DFT results

With PET-OMat-S (machine-learned potential), we obtain for CaCo5HfNi5 (Cmm2, #35) (uniaxial strain ∥ [010]: -3.6%) a volume per atom of 13 Å³ per atom.
Calculations on AlInN3Sc (Imm2, #44) with r2SCAN meta-GGA yield a calculated minimum direct band gap of 2.548 eV.
With PET-OMat-S (machine-learned potential), we obtain for Ca2CoMnO6 (P4/mmm, #123) (remark: without LO-TO splitting) a top zone-centre optical mode of 560 cm-1.
Calculations on LiNaO8Ti4 (F-43m, #216) with DFT (PBE) yield a calculated band gap of 0.0 eV.
Calculations on BO4Sb (I-4, #82) with DFT-LDA (remark: doubtful) yield a mh* (harmonic average over directions) of 3.370 m_e.
With PBE+D3(BJ), we obtain for Mg3SiGe2N6 (P31m) (P31m order with 33% unlike pairs) (remark: doubtful: it includes the strain energy of another functional's geometry) a total energy minus that of the P31m configuration in which 67% of pairs are unlike of 9.556 meV atom⁻¹.
With PET-OMat-S (machine-learned potential), we obtain for F6MnW (R-3, #148) an elastic stiffness constant C44 of 20.86 GPa.
Calculations on CuO2Sc (P-6m2, #187) (at p = 2.5 GPa) with DFT (PBEsol) yield a volume per atom of 12 Å³ per atom. Measurements on CuO2Sc (P63/mmc) at ambient pressure find a volume of 12.74 Å³/atom (290 K, diffraction).
Calculations on an atomically thin sheet of OSn (biaxial strain ε∥ = -1%) with DFT-LDA yield a strain energy per atom of 1.133 meV atom⁻¹ and an average in-plane stress (tensile positive) of -0.553 N/m.
Calculations on KO6ScTi2 (Amm2, #38) with TPSS (remark: doubtful: it includes the strain energy of another functional's geometry) yield a formation energy of -2.9 eV/atom.
With vdW-DF, we obtain for ordered NiS0.5Se0.5 (R-3m, #166) an electronic DOS in a window of about ±0.2 eV centered on the Fermi energy of 0.808 states/eV per atom, a mean Fermi speed of 3.969 10⁵ m/s, a Hill shear modulus of 39.94 GPa, a VRH Young's modulus of 106.7 GPa, an elastic stiffness constant C11 of 157.0 GPa and an elastic stiffness constant C12 of 82.21 GPa.
Calculations on an atomically thin sheet of ordered InSe0.5S0.5 (biaxial strain ε∥ = +3%) with HSE06@PBE yield a calculated minimum direct band gap of 2.069 eV.
Calculations on H4K4NiPt (P4/mmm, #123) (uniaxial strain ∥ [110]: -2%) with MACE-MPA-0+D3(BJ) (machine-learned potential) yield a frequency of the lowest Γ-point optical mode (negative values denote imaginary frequencies) of 31.85 cm-1.
Calculations on Co2Fe2NiPt (P4mm, #99) (under biaxial strain of +1.2% in the (001) plane) with SevenNet-0 (machine-learned potential) yield a volume per atom of 12 Å³ per atom.
Calculations on SiGe (Pm) (+2% biaxial strain in the (001) plane) with GFN1-xTB (tight binding) (remark: doubtful: the gap is so narrow that the bands may be crossed or inverted) yield a calculated minimum direct band gap of 0.094 eV.
Calculations on Ge4SSe2Te (Pm, #6) with DFT-LDA (remark: doubtful) yield a me* of 0.24 m_e.
With r2SCAN meta-GGA, we obtain for CaSrPt2O6 (P-6m2) a me* of 0.89 m_e.
With DFT (PBEsol), we obtain for ordered Ge0.25Si0.75O2 (P312, #149) (ordered, space group P312, 38% unlike pairs) a volume per atom of 16 Å³ per atom.
With r2SCAN meta-GGA, we obtain for MnO8Sr4Ta (Cmmm, #65) a calculated band gap on the k-point mesh, which may exceed the true gap (0 if below 0.1 eV) of 0.74 eV.
Calculations on ordered Ge0.75Si0.25 (P2/m, #10) with r2SCAN meta-GGA yield a frequency of the lowest Γ-point optical mode (negative values denote imaginary frequencies) of 65.87 cm-1.
Calculations on In4S2SeTe (Fmm2, #42) with DFT (PBEsol) yield a volume per atom of 27 Å³ per atom.
With r2SCAN meta-GGA, we obtain for Ta2RuN3 (P-62m) an electronic DOS in a window of about ±0.2 eV centered on the Fermi energy of 0.351 states/eV per atom.
Calculations on BN2Sb (P-3m1, #164) with rev-vdW-DF2 yield a frequency of the lowest Γ-point optical mode (negative values denote imaginary frequencies) of 10.39 cm-1.
Calculations on ordered AlP0.2As0.8 (R3m, #160) with PET-MAD-S 1.6 (machine-learned potential) yield a Debye temperature (elastic) of 404.6 K.